Relaxed structures from a DFT study of I on Se's site in GeSe2 (I-42d)

They can include metastable forms and reference structures, such as a clean host or a free molecule. Learned potentials proposed many of the starting structures, and made any amorphous part.

A periodic cell (Ge32ISe63, atomic moments summing to 0.6 μB), relaxed in r2SCAN+rVV10:
96
Lattice="0 -11.5864 -9.6418 -11.5864 0 -9.6418 11.5864 0 -9.6418" pbc="T T T"
Se -1.344 -10.099 -25.367
Ge -2.876 -8.732 -24.138
Se -4.322 -10.172 -22.943
Se 1.475 -10.102 -22.884
Se -1.466 -7.282 -22.914
Ge 2.892 -11.582 -21.697
Ge 2.903 -5.76 -21.642
Se -7.219 -10.176 -20.552
Se 4.334 -10.157 -20.474
Se -1.45 -10.145 -20.499
Se -4.371 -7.241 -20.514
Se 1.45 -7.237 -20.495
Se -1.461 -4.4 -20.537
Ge -5.78 -11.57 -19.281
Ge 0.001 -11.583 -19.293
Ge -0.029 -5.83 -19.295
Ge 5.79 -5.792 -19.249
Ge -0.106 -0.209 -19.19
Se -1.65 -1.762 -18.172
Se 7.229 -10.154 -18.085
Se -4.358 -10.108 -18.075
Se 1.432 -10.136 -18.082
I -9.798 -9.803 -18.115
Se -1.465 -7.276 -18.091
Se -7.236 -7.224 -18.092
Se 4.348 -7.243 -18.053
Se -4.337 -4.324 -18.113
Se 1.385 -4.403 -18.049
Ge -0.016 -8.701 -16.87
Ge 5.783 -8.715 -16.876
Ge -5.782 -8.643 -16.863
Ge -0.118 -2.992 -16.875
Ge -5.794 -2.918 -16.88
Se 1.329 -1.46 -15.754
Se -1.466 -10.128 -15.655
Se 4.336 -10.142 -15.656
Se 1.437 -7.269 -15.663
Se 7.265 -7.29 -15.695
Se -4.317 -7.209 -15.681
Se -7.254 -4.353 -15.688
Se 4.297 -4.291 -15.702
Se -1.472 -4.42 -15.555
Se -4.384 -1.492 -15.621
Se -7.153 -10.06 -15.548
Se -10.108 -7.099 -15.456
Ge -2.918 -8.683 -14.455
Ge 2.881 -8.707 -14.451
Ge -8.668 -2.897 -14.461
Ge 2.839 -2.833 -14.532
Ge -8.639 -8.631 -14.375
Ge -2.929 -2.934 -14.43
Se -4.364 -10.143 -13.284
Se 4.328 -7.228 -13.286
Se 7.243 -4.357 -13.291
Se 1.446 -4.298 -13.302
Se -1.473 -1.457 -13.274
Se -7.242 -1.427 -13.281
Se 4.303 -1.418 -13.32
Se 1.443 -10.135 -13.22
Se -1.475 -7.272 -13.21
Se -7.205 -7.2 -13.161
Se -4.371 -4.352 -13.195
Se -10.109 -4.314 -13.224
Ge -2.914 -11.574 -12.064
Ge 8.668 -5.825 -12.092
Ge 2.911 -5.732 -12.114
Ge -2.889 -0.009 -12.054
Ge -2.909 -5.802 -12.025
Ge -8.729 -0.052 -12.043
Se 1.408 -7.144 -10.955
Se -1.48 -4.318 -10.851
Se 4.356 -4.329 -10.871
Se -10.131 -1.529 -10.863
Se 1.436 -1.437 -10.87
Se 7.201 -1.446 -10.902
Se -1.451 -10.236 -10.81
Se -4.331 -7.235 -10.787
Se -7.254 -4.331 -10.77
Se -4.333 -1.434 -10.83
Ge 5.798 -5.778 -9.657
Ge 0.017 -5.718 -9.673
Ge 5.792 -0.018 -9.648
Se -1.39 -7.194 -8.443
Se -4.358 -4.336 -8.411
Se 1.459 -4.306 -8.448
Se 4.354 -1.46 -8.437
Se -7.231 -1.413 -8.434
Se -1.433 -1.443 -8.441
Ge -5.8 -2.875 -7.233
Ge 0.007 -2.881 -7.227
Ge 0.053 -8.472 -7.092
Se -1.448 -4.325 -6.041
Se 1.457 -1.457 -6.013
Se -4.348 -1.447 -6.027
Ge -2.899 -2.892 -4.829
Se -1.474 -1.452 -3.616

A periodic cell (Ge16ISe31, charge +1), relaxed in r2SCAN+rVV10 with forces of up to 0.11 eV/Å left:
48
Lattice="-11.5864 0 0 0 -11.5864 0 -5.7932 -5.7932 9.6418" pbc="T T T"
Ge -11.566 -5.827 0.001
Ge -5.815 -5.809 0.036
Ge -5.829 -11.484 0.073
Se -1.603 -1.62 1.046
I -10.161 -10.106 1.212
Se -10.139 -4.343 1.171
Se -4.379 -4.305 1.174
Se -4.349 -10.112 1.31
Se -7.258 -7.235 1.261
Se -1.405 -7.197 1.314
Se -7.247 -1.381 1.256
Ge -11.641 -2.936 2.326
Ge -5.798 -2.878 2.414
Ge -5.781 -8.623 2.483
Ge -11.541 -8.516 2.62
Se -10.231 -13 3.488
Se -4.32 -13.042 3.615
Se -13.046 -4.354 3.615
Se -7.294 -4.296 3.594
Se -12.961 -10.054 3.72
Se -4.31 -7.2 3.665
Se -7.151 -10.068 3.787
Se -10.017 -7.14 3.824
Ge -8.765 -14.404 4.728
Ge -14.467 -14.482 4.825
Ge -14.48 -8.656 4.892
Ge -8.637 -8.693 4.989
Se -10.272 -4.196 5.939
Se -7.298 -13.053 5.995
Se -13.039 -13.023 6.023
Se -4.353 -10.136 6.028
Se -4.344 -4.333 6.038
Se -10.132 -10.11 6.13
Se -13.015 -7.213 6.073
Se -7.278 -7.055 6.257
Ge -14.491 -11.584 7.224
Ge -14.436 -5.724 7.228
Ge -8.871 -5.526 7.243
Ge -8.725 -11.65 7.258
Se -13.02 -15.847 8.446
Se -15.95 -13.044 8.394
Se -13.04 -10.169 8.448
Se -10.186 -7.083 8.44
Se -7.163 -15.975 8.457
Se -10.155 -13.065 8.498
Se -7.275 -10.229 8.457
Se -15.651 -7.269 8.632
Ge -6.269 -6.546 8.82

A periodic cell (Ge16ISe31, charge -1), relaxed in r2SCAN+rVV10:
48
Lattice="-11.5864 0 0 0 -11.5864 0 -5.7932 -5.7932 9.6418" pbc="T T T"
Ge -11.793 -11.703 0.509
Se -1.804 -1.965 1.042
I -9.637 -9.647 1.068
Se -7.226 -7.237 1.134
Se -1.369 -7.235 1.139
Se -4.286 -4.28 1.138
Se -4.374 -10.168 1.213
Se -10.221 -4.405 1.228
Se -7.223 -1.47 1.209
Ge -5.792 -8.667 2.386
Ge -11.81 -3.025 2.381
Ge -5.775 -2.926 2.401
Ge -11.438 -8.484 2.453
Se -12.9 -10.106 3.41
Se -10.259 -13.11 3.461
Se -4.26 -7.23 3.489
Se -7.286 -4.376 3.516
Se -4.385 -13.123 3.717
Se -7.133 -10.063 3.758
Se -10.14 -7.095 3.849
Se -13.036 -4.483 3.804
Ge -14.392 -8.693 4.682
Ge -8.77 -2.923 4.693
Ge -8.65 -8.627 4.895
Ge -14.526 -3.007 4.896
Se -7.301 -13.052 5.842
Se -4.249 -10.136 5.859
Se -13.048 -13.081 6.006
Se -10.129 -10.136 5.983
Se -13.08 -7.282 6.026
Se -10.134 -4.333 6.021
Se -7.214 -7.208 6.104
Se -4.399 -4.391 6.141
Ge -8.714 -11.66 7.125
Ge -14.429 -11.538 7.149
Ge -14.624 -5.949 7.325
Ge -8.639 -5.699 7.277
Se -15.996 -12.943 8.217
Se -13.002 -16.054 8.321
Se -7.277 -10.184 8.276
Se -10.134 -13.047 8.412
Se -13.014 -10.137 8.422
Se -10.13 -7.214 8.368
Se -7.234 -15.985 8.566
Se -16.007 -7.264 8.622
Ge -5.799 -11.545 9.528
Ge -11.537 -11.566 9.637
Ge -11.578 -5.833 9.628

A periodic cell (Ge16ISe31, charge -1), relaxed in r2SCAN+rVV10 with forces of up to 0.11 eV/Å left:
48
Lattice="-11.5864 0 0 0 -11.5864 0 -5.7932 -5.7932 9.6418" pbc="T T T"
Ge -0.152 -5.823 0.081
Se -7.211 -7.228 1.044
Se -4.46 -10.118 1.087
Se -10.23 -4.304 1.134
Se -1.413 -1.458 1.139
Se -4.412 -4.303 1.236
Se -7.296 -1.434 1.222
I -10.156 -10.105 1.415
Se -1.5 -7.239 1.354
Ge -5.832 -8.641 2.342
Ge -11.61 -2.895 2.425
Ge -5.849 -2.856 2.511
Ge -11.795 -8.333 3.175
Se -4.276 -12.885 3.501
Se -13.548 -10.428 3.475
Se -9.707 -6.804 3.501
Se -4.43 -7.276 3.644
Se -7.396 -4.407 3.551
Se -13.087 -4.275 3.642
Se -10.217 -13.051 3.689
Se -7.246 -9.996 3.657
Ge -2.939 -14.355 4.795
Ge -3.104 -8.924 4.765
Ge -8.634 -8.411 4.801
Ge -8.733 -2.931 4.829
Se -13.12 -7.377 5.794
Se -7.278 -12.995 5.931
Se -10.116 -9.987 5.881
Se -4.383 -4.319 5.895
Se -13.125 -13.026 6.16
Se -4.522 -10.115 6.237
Se -7.193 -7.192 6.24
Se -10.147 -4.252 6.191
Ge -14.491 -5.814 7.021
Ge -8.719 -11.489 7.111
Ge -14.595 -11.569 7.316
Ge -8.7 -5.739 7.32
Se -13.093 -15.972 8.279
Se -10.186 -12.93 8.281
Se -15.864 -7.246 8.323
Se -13.112 -10.092 8.447
Se -7.31 -10.133 8.446
Se -7.232 -15.888 8.526
Se -16.026 -13.021 8.527
Se -10.173 -7.214 8.461
Ge -5.769 -5.853 9.54
Ge -11.571 -11.501 9.575
Ge -11.705 -5.8 9.595

A periodic cell (Ge16ISe31, charge -1), relaxed in r2SCAN+rVV10:
48
Lattice="-11.5864 0 0 0 -11.5864 0 -5.7932 -5.7932 9.6418" pbc="T T T"
Ge -5.742 -5.757 0.037
Ge -0.076 -5.718 0.079
I -10.253 -10.217 1.219
Se -4.32 -10.164 1.203
Se -7.186 -7.28 1.155
Se -7.218 -1.442 1.237
Se -1.516 -7.145 1.255
Se -4.337 -4.361 1.328
Se -10.242 -4.26 1.281
Se -1.632 -1.459 1.334
Ge -5.784 -8.747 2.408
Ge -5.803 -2.882 2.475
Ge -11.71 -2.848 2.502
Se -9.718 -7.322 3.166
Ge -12.042 -7.909 3.307
Se -13.064 -10.122 3.437
Se -7.281 -4.335 3.627
Se -4.377 -13.058 3.742
Se -10.198 -13.024 3.679
Se -7.175 -10.202 3.658
Se -4.4 -7.343 3.696
Se -13.08 -4.308 3.749
Ge -2.911 -8.846 4.804
Ge -8.624 -8.681 4.761
Ge -8.746 -2.908 4.834
Ge -14.572 -14.522 4.996
Se -12.939 -7.15 5.528
Se -7.293 -13.041 6.027
Se -10.142 -10.062 5.957
Se -7.251 -7.227 6.032
Se -10.197 -4.374 6.002
Se -13.091 -13.021 6.109
Se -4.332 -10.119 6.183
Se -4.361 -4.375 6.232
Ge -8.695 -11.508 7.188
Ge -8.768 -5.835 7.202
Ge -14.445 -6.002 7.294
Ge -14.496 -11.602 7.359
Se -10.127 -12.955 8.393
Se -7.244 -10.082 8.396
Se -16.17 -7.383 8.37
Se -10.246 -7.267 8.386
Se -7.372 -16.012 8.481
Se -13.101 -15.949 8.519
Se -13.052 -10.122 8.53
Se -15.992 -12.992 8.556
Ge -11.6 -17.35 9.636
Ge -5.974 -5.998 9.584

A periodic cell (Ge32ISe63, charge -3), relaxed in r2SCAN+rVV10:
96
Lattice="0 -11.5864 -9.6418 -11.5864 0 -9.6418 11.5864 0 -9.6418" pbc="T T T"
Se -1.452 -9.998 -25.489
Ge -2.809 -8.682 -24.155
Se -4.306 -10.082 -22.929
Se 1.416 -10.128 -22.921
Se -1.462 -7.172 -22.919
Ge -2.913 -11.535 -21.7
Ge 2.846 -11.54 -21.68
Ge 8.712 -11.529 -21.595
Ge -2.885 -5.827 -21.514
Se -6.772 -9.946 -20.636
Se -4.499 -7.408 -20.565
Se -1.263 -4.223 -20.6
Se -1.446 -10.099 -20.503
Se 4.32 -10.124 -20.468
Se 1.472 -7.16 -20.464
Ge 0.041 -0.523 -19.427
Ge 5.77 -11.556 -19.251
Ge -5.678 -11.439 -19.26
Ge -5.804 -5.939 -19.26
Ge 0.046 -5.681 -19.279
Ge -0.043 -11.532 -19.248
Ge 5.763 -5.742 -19.243
I -9.637 -10.762 -18.313
Se -4.33 -4.405 -18.181
Se 4.342 -7.224 -18.052
Se -1.44 -7.143 -18.115
Se 1.391 -10.078 -18.043
Se 7.206 -10.112 -18.042
Se -7.23 -7.265 -17.915
Se 1.47 -4.404 -17.882
Se -4.26 -10.185 -17.82
Se -1.441 -1.482 -17.847
Ge -0.029 -8.589 -16.852
Ge -5.759 -2.97 -16.927
Ge -5.759 -8.71 -16.756
Ge 5.769 -8.667 -16.812
Ge -0.008 -2.976 -16.729
Se -7.278 -4.352 -15.779
Se -4.325 -1.487 -15.754
Se -10.211 -7.245 -15.717
Se 4.334 -10.129 -15.628
Se -1.429 -10.049 -15.611
Se 1.475 -7.252 -15.626
Se -4.337 -7.22 -15.565
Se 7.191 -7.233 -15.588
Se 4.375 -4.32 -15.637
Se -7.226 -10.108 -15.538
Se -1.467 -4.39 -15.514
Se 1.419 -1.541 -15.484
Ge -8.791 -8.611 -14.514
Ge 2.808 -8.797 -14.355
Ge -2.879 -8.644 -14.37
Ge -8.579 -2.851 -14.448
Ge -2.923 -2.869 -14.438
Ge 8.615 -2.871 -14.37
Ge 2.926 -2.955 -14.346
Se -10.047 -4.416 -13.397
Se -7.161 -1.444 -13.288
Se -1.479 -1.361 -13.319
Se -7.27 -7.312 -13.193
Se 4.229 -7.262 -13.209
Se 7.261 -4.354 -13.15
Se -4.396 -4.274 -13.226
Se 1.524 -10.237 -13.091
Se -4.319 -10.071 -13.144
Se -1.462 -7.212 -13.134
Se 1.455 -4.368 -13.135
Se 4.318 -1.468 -13.135
Ge -8.647 -5.768 -12.059
Ge -2.933 -5.703 -12.021
Ge 2.793 -5.903 -11.912
Ge -8.606 -0.159 -11.652
Se -10.546 -2.05 -11.179
Se -1.447 -4.21 -10.964
Se -4.39 -7.154 -10.844
Se -7.271 -4.295 -10.799
Se 1.417 -1.387 -10.8
Se 7.236 -1.399 -10.804
Se 4.286 -4.478 -10.749
Se -4.233 -1.388 -10.738
Se -1.335 -10.307 -10.631
Se 1.295 -7.247 -10.639
Ge -0.169 -5.652 -9.567
Se -7.155 -1.42 -8.496
Se -4.352 -4.341 -8.39
Se 1.361 -4.213 -8.448
Se 4.378 -1.481 -8.443
Se -1.466 -1.374 -8.355
Se -1.7 -6.729 -8.208
Ge -0.093 -8.567 -7.721
Ge -5.788 -2.859 -7.232
Ge -0.015 -2.812 -7.135
Se -4.392 -1.44 -5.972
Se -1.485 -4.252 -5.938
Se 1.451 -1.418 -5.922
Se -1.536 -1.338 -3.662

A periodic cell (Ge16ISe31, charge -3), relaxed in r2SCAN+rVV10:
48
Lattice="-11.5864 0 0 0 -11.5864 0 -5.7932 -5.7932 9.6418" pbc="T T T"
Ge -0.108 -5.877 0.009
Ge -5.748 -5.738 0.003
Ge -11.69 -11.67 0.533
Se -7.253 -7.308 1.002
Se -1.8 -1.966 0.999
Se -4.459 -10.17 1.135
Se -10.275 -4.388 1.181
Se -4.309 -4.249 1.169
I -9.753 -9.626 1.304
Se -1.409 -7.271 1.323
Se -7.25 -1.46 1.253
Ge -5.845 -8.667 2.349
Ge -11.839 -3.022 2.363
Ge -5.785 -2.892 2.511
Ge -11.554 -8.434 3.052
Se -13.377 -10.471 3.36
Se -10.29 -13.142 3.494
Se -4.323 -7.305 3.517
Se -7.394 -4.455 3.479
Se -4.279 -12.976 3.629
Se -9.623 -6.73 3.659
Se -7.124 -9.966 3.839
Se -13.044 -4.426 3.845
Ge -2.953 -8.941 4.643
Ge -8.799 -2.974 4.715
Ge -2.951 -14.492 4.883
Ge -8.564 -8.364 4.911
Se -7.321 -13.031 5.764
Se -13.094 -7.409 5.777
Se -10.099 -9.984 5.889
Se -4.4 -4.392 6.03
Se -13.103 -13.07 6.146
Se -4.416 -10.099 6.101
Se -10.125 -4.244 6.208
Se -7.12 -7.201 6.378
Ge -8.727 -11.573 7.035
Ge -14.582 -5.999 7.157
Ge -14.533 -11.538 7.253
Ge -8.595 -5.647 7.395
Se -13.062 -16.078 8.214
Se -10.186 -12.954 8.283
Se -7.26 -10.236 8.307
Se -16 -13.014 8.366
Se -10.15 -7.181 8.394
Se -13.08 -10.121 8.475
Se -15.945 -7.222 8.563
Se -7.216 -15.912 8.705
Ge -11.681 -5.832 9.593

A periodic cell (Ge16ISe31, charge -3), relaxed in r2SCAN+rVV10 with forces of up to 0.11 eV/Å left:
48
Lattice="-11.5864 0 0 0 -11.5864 0 -5.7932 -5.7932 9.6418" pbc="T T T"
Ge -5.761 -0.049 0.033
Ge -11.78 -11.604 0.506
Se -1.757 -1.932 0.935
Se -10.254 -4.514 1.024
I -9.674 -9.452 1.091
Se -7.074 -7.106 1.116
Se -4.324 -10.136 1.195
Se -1.527 -7.157 1.349
Se -7.151 -1.407 1.366
Se -4.176 -4.349 1.465
Ge -11.79 -3.085 2.233
Ge -5.709 -8.591 2.384
Ge -11.521 -8.414 2.537
Ge -5.701 -2.9 2.526
Se -10.321 -13.138 3.327
Se -12.889 -10.086 3.542
Se -7.313 -4.345 3.541
Se -4.227 -7.244 3.643
Se -7.11 -10.01 3.665
Se -4.329 -13.071 3.831
Se -12.982 -4.44 3.76
Se -10.152 -7.04 3.9
Ge -8.864 -2.909 4.647
Ge -8.596 -8.581 4.843
Ge -14.455 -8.777 4.879
Ge -14.37 -14.487 4.989
Se -7.385 -13.023 5.717
Se -10.092 -10.115 5.843
Se -4.188 -10.243 6.076
Se -13.08 -7.251 6.053
Se -7.239 -7.165 6.136
Se -4.291 -4.404 6.071
Se -10.173 -4.277 6.073
Se -13.078 -13.056 6.264
Ge -8.733 -11.63 7.076
Ge -8.678 -5.667 7.338
Ge -14.572 -5.898 7.377
Ge -14.478 -11.578 7.806
Se -5.023 -13.181 7.989
Se -7.406 -10.164 8.329
Se -12.48 -9.797 8.345
Se -12.976 -16.008 8.418
Se -10.189 -7.258 8.359
Se -7.193 -15.899 8.491
Se -10.07 -12.981 8.471
Se -15.981 -7.194 8.662
Ge -5.972 -11.71 9.456
Ge -11.392 -11.344 9.633

A periodic cell (Ge32ISe63, charge -3), relaxed in r2SCAN+rVV10:
96
Lattice="0 -11.5864 -9.6418 -11.5864 0 -9.6418 11.5864 0 -9.6418" pbc="T T T"
Se -1.275 -10.168 -25.445
Ge -2.807 -8.791 -24.207
Se -4.28 -10.162 -22.953
Se -1.427 -7.301 -22.999
Se 1.498 -10.043 -22.885
Ge 2.914 -11.563 -21.747
Ge 2.887 -5.743 -21.641
Se -7.227 -10.166 -20.645
Se -1.417 -4.382 -20.639
Se 4.347 -10.188 -20.462
Se -1.444 -10.144 -20.493
Se 1.438 -7.222 -20.499
Se -4.302 -7.122 -20.513
Ge -5.85 -11.552 -19.307
Ge 0.043 -11.574 -19.32
Ge -0.047 -5.799 -19.314
Ge 5.76 -5.838 -19.229
Ge -0.216 -0.037 -18.805
Se -7.27 -7.021 -18.374
I -9.655 -9.508 -18.263
Se -1.773 -1.925 -18.274
Se 7.226 -10.203 -18.131
Se 1.426 -10.111 -18.073
Se -4.459 -10.039 -18.136
Se -1.48 -7.282 -18.149
Se 4.336 -7.284 -18.011
Se 1.326 -4.399 -18.017
Se -4.209 -4.317 -17.94
Ge -5.906 -8.472 -17.053
Ge 5.76 -8.813 -16.873
Ge -0.033 -8.666 -16.86
Ge -0.221 -2.965 -16.888
Ge 5.745 -2.878 -16.861
Ge -11.471 -8.478 -16.786
Ge -5.732 -2.902 -16.832
Se -4.395 -7.142 -15.829
Se 1.301 -1.444 -15.839
Se -1.546 -10.098 -15.736
Se 7.253 -7.381 -15.708
Se -7.228 -4.348 -15.682
Se 4.279 -4.277 -15.654
Se 4.256 -10.151 -15.645
Se -7.138 -9.938 -15.632
Se 1.391 -7.255 -15.613
Se -1.431 -4.43 -15.455
Se -4.391 -1.484 -15.491
Se -10.143 -7.069 -15.416
Ge -3.091 -8.688 -14.564
Ge -8.654 -2.9 -14.468
Ge 2.721 -2.868 -14.501
Ge -8.633 -8.576 -14.402
Ge 2.892 -8.641 -14.362
Ge -2.927 -2.968 -14.371
Se 7.347 -4.364 -13.477
Se 4.258 -1.323 -13.499
Se -4.421 -10.23 -13.367
Se 1.398 -10.165 -13.291
Se -1.615 -7.36 -13.279
Se 4.255 -7.193 -13.181
Se -4.411 -4.381 -13.188
Se -10.116 -4.282 -13.216
Se 1.503 -4.323 -13.167
Se -1.471 -1.503 -13.193
Se -7.32 -1.415 -13.222
Se -7.202 -7.179 -13.143
Ge 8.721 -5.818 -12.189
Ge -2.895 -11.538 -12.035
Ge -2.967 -5.856 -12.025
Ge -2.887 -0.012 -12.041
Ge 2.918 -5.732 -11.588
Se 0.817 -7.339 -11.289
Se 4.884 -3.942 -11.104
Se 7.131 -1.518 -11.055
Se 1.463 -1.424 -10.92
Se -1.472 -10.186 -10.786
Se -4.388 -7.292 -10.78
Se -1.647 -4.377 -10.76
Se -4.347 -1.41 -10.801
Se -7.28 -4.347 -10.728
Se -10.253 -1.388 -10.699
Ge -0.094 -5.888 -9.768
Ge 5.909 -5.489 -9.756
Ge 5.809 -0.106 -9.691
Se 1.514 -4.43 -8.704
Se -1.353 -1.499 -8.508
Se -4.41 -4.349 -8.409
Se -7.271 -1.408 -8.429
Se -1.455 -7.142 -8.259
Se 4.391 -1.425 -8.329
Ge 0.139 -2.99 -7.395
Se -1.374 -4.322 -6.15
Se 1.498 -1.52 -6.124
Se -4.307 -1.448 -6.107
Ge -2.784 -2.85 -4.922
Se -1.43 -1.412 -3.635
Ge 2.726 -0.055 -2.34

A periodic cell (Ge16ISe31, charge -2, atomic moments summing to 0.7 μB), relaxed in r2SCAN+rVV10:
48
Lattice="-11.5864 0 0 0 -11.5864 0 -5.7932 -5.7932 9.6418" pbc="T T T"
Ge -11.358 -11.6 0.029
Ge -0.138 -5.695 0.018
Ge -5.808 -0.145 0.024
Ge -5.775 -5.764 0.052
Se -4.36 -10.186 1.127
Se -10.157 -4.28 1.144
Se -7.208 -7.265 1.21
Se -1.302 -1.418 1.216
Se -4.326 -4.401 1.334
Se -7.226 -1.536 1.35
Se -1.673 -6.722 1.419
I -9.519 -10.641 1.512
Ge -11.758 -8.625 1.903
Ge -5.748 -8.721 2.395
Ge -11.566 -2.937 2.467
Ge -5.757 -2.943 2.525
Se -13.068 -10.102 3.462
Se -10.204 -7.253 3.478
Se -4.318 -7.296 3.631
Se -4.342 -13.006 3.676
Se -7.114 -10.088 3.739
Se -7.205 -4.382 3.731
Se -13.098 -4.306 3.663
Se -10.188 -13.182 3.844
Ge -8.753 -8.557 4.725
Ge -14.424 -8.777 4.776
Ge -14.437 -14.39 4.9
Ge -8.702 -3.03 4.999
Se -10.143 -10.155 5.87
Se -12.993 -7.269 5.934
Se -7.312 -7.273 6.049
Se -4.278 -4.32 6.033
Se -7.273 -13.05 6.08
Se -4.307 -10.136 6.098
Se -13.038 -12.974 6.174
Se -10.078 -4.464 6.21
Ge -14.433 -5.855 7.149
Ge -8.71 -11.499 7.181
Ge -14.515 -11.566 7.38
Ge -8.547 -5.805 7.579
Se -15.995 -7.281 8.212
Se -7.221 -10.029 8.291
Se -12.954 -16.058 8.358
Se -10.12 -12.947 8.433
Se -13.021 -10.097 8.523
Se -10.251 -7.397 8.463
Se -16.021 -13.014 8.552
Se -6.87 -15.602 8.971

A periodic cell (Ge16ISe31, charge -2, atomic moments summing to 0.6 μB), relaxed in r2SCAN+rVV10:
48
Lattice="-11.5864 0 0 0 -11.5864 0 -5.7932 -5.7932 9.6418" pbc="T T T"
Ge -5.693 -11.529 0
I -9.66 -10.722 0.912
Se -7.196 -7.245 1.23
Se -4.334 -4.372 1.184
Se -10.222 -4.267 1.212
Se -7.131 -1.446 1.201
Se -4.279 -10.166 1.34
Se -1.75 -6.721 1.276
Se -1.476 -1.444 1.364
Ge -11.77 -8.569 1.856
Ge -5.722 -2.9 2.406
Ge -5.755 -8.682 2.454
Ge -11.626 -2.922 2.528
Se -13.037 -10.015 3.434
Se -10.303 -7.19 3.412
Se -7.293 -10.05 3.637
Se -7.207 -4.337 3.567
Se -10.167 -13.071 3.733
Se -4.302 -13.081 3.669
Se -4.364 -7.252 3.723
Se -13.021 -4.354 3.799
Ge -8.914 -8.572 4.635
Ge -8.612 -14.484 4.828
Ge -14.391 -8.724 4.802
Ge -14.517 -14.535 4.97
Se -4.306 -10.232 5.934
Se -10.22 -10.128 5.893
Se -7.383 -7.22 5.853
Se -7.253 -12.98 6.039
Se -13.037 -7.274 6.044
Se -13.094 -13.038 6.143
Se -4.308 -4.414 6.148
Se -10.078 -4.281 6.062
Ge -8.739 -11.477 7.171
Ge -8.683 -5.798 7.22
Ge -14.557 -11.596 7.315
Ge -14.474 -5.936 7.481
Se -16.333 -7.638 7.988
Se -12.653 -15.886 8.244
Se -7.215 -9.958 8.191
Se -10.199 -12.978 8.331
Se -7.195 -16.059 8.525
Se -13.106 -10.121 8.497
Se -10.037 -7.248 8.503
Se -16.046 -12.968 8.571
Ge -5.818 -6.2 9.448
Ge -11.607 -11.578 9.623
Ge -5.974 -11.41 9.622

A periodic cell (Ge16ISe31, atomic moments summing to 0.7 μB), relaxed in r2SCAN+rVV10:
48
Lattice="-11.5864 0 0 0 -11.5864 0 -5.7932 -5.7932 9.6418" pbc="T T T"
Ge -5.811 -5.777 0
Ge -0.088 -5.7 0.006
Ge -5.759 -0.046 0.002
I -9.791 -10.487 1.244
Se -4.344 -10.157 1.206
Se -7.224 -7.252 1.204
Se -4.359 -4.354 1.219
Se -10.163 -4.318 1.213
Se -7.201 -1.497 1.207
Se -1.621 -6.953 1.268
Se -1.409 -1.486 1.266
Ge -11.685 -8.49 2.333
Ge -5.773 -8.687 2.404
Ge -5.775 -2.916 2.45
Ge -11.582 -2.943 2.499
Se -4.324 -13.055 3.638
Se -13.034 -10.081 3.557
Se -4.329 -7.271 3.633
Se -10.14 -7.127 3.635
Se -7.236 -4.353 3.638
Se -10.171 -13.093 3.748
Se -7.225 -10.083 3.658
Se -13.046 -4.363 3.702
Ge -2.908 -8.762 4.82
Ge -8.733 -8.612 4.794
Ge -14.477 -14.478 4.881
Ge -8.655 -14.507 4.886
Se -10.145 -10.133 5.948
Se -4.367 -10.195 6.045
Se -13.025 -7.31 5.99
Se -7.248 -7.23 6.025
Se -13.062 -13.035 6.113
Se -7.238 -13.028 6.07
Se -4.325 -4.368 6.057
Se -10.092 -4.317 6.147
Ge -8.701 -11.532 7.204
Ge -14.45 -5.863 7.184
Ge -14.531 -11.606 7.299
Ge -8.655 -5.804 7.283
Se -12.937 -16.02 8.331
Se -7.245 -10.056 8.35
Se -15.9 -7.405 8.269
Se -10.158 -12.976 8.398
Se -7.135 -16.004 8.5
Se -16.016 -13.009 8.515
Se -13.087 -10.138 8.476
Se -10.059 -7.277 8.496
Ge -5.748 -6.03 9.538

A periodic cell (Ge16ISe31, charge +1), relaxed in HSE06:
48
Lattice="-11.5864 0 0 0 -11.5864 0 -5.7932 -5.7932 9.6418" pbc="T T T"
Ge -5.789 -11.589 0.01
I -10.115 -10.148 1.205
Se -4.363 -10.144 1.214
Se -7.218 -7.242 1.206
Se -1.448 -7.221 1.16
Se -10.144 -4.349 1.202
Se -4.374 -4.35 1.206
Se -7.219 -1.459 1.196
Se -1.453 -1.48 1.226
Ge -5.788 -8.684 2.405
Ge -11.578 -2.931 2.422
Ge -5.792 -2.899 2.411
Ge -11.678 -8.474 2.575
Se -10.162 -13.068 3.628
Se -4.336 -13.058 3.606
Se -13.001 -10.074 3.648
Se -7.224 -10.105 3.637
Se -4.33 -7.26 3.603
Se -10.061 -7.179 3.646
Se -13.047 -4.331 3.616
Se -7.246 -4.311 3.622
Ge -8.688 -14.474 4.828
Ge -2.937 -8.694 4.846
Ge -2.9 -2.896 4.821
Ge -8.676 -8.697 4.853
Se -13.052 -13.039 6.018
Se -7.263 -13.037 6.038
Se -4.34 -10.181 6.008
Se -10.125 -10.134 6.028
Se -13.053 -7.281 6.033
Se -7.267 -7.209 6.013
Se -4.326 -4.357 6.017
Se -10.136 -4.311 6.041
Ge -14.479 -11.597 7.225
Ge -8.697 -11.587 7.23
Ge -14.455 -5.784 7.194
Ge -8.727 -5.787 7.205
Se -13.012 -15.958 8.416
Se -7.195 -15.985 8.384
Se -15.962 -13.003 8.415
Se -10.135 -13.01 8.444
Se -13.041 -10.165 8.428
Se -7.262 -10.141 8.427
Se -15.841 -7.296 8.403
Se -10.119 -7.214 8.455
Ge -5.887 -6.01 9.461
Ge -11.591 -11.584 9.639
Ge -5.789 -11.546 9.614
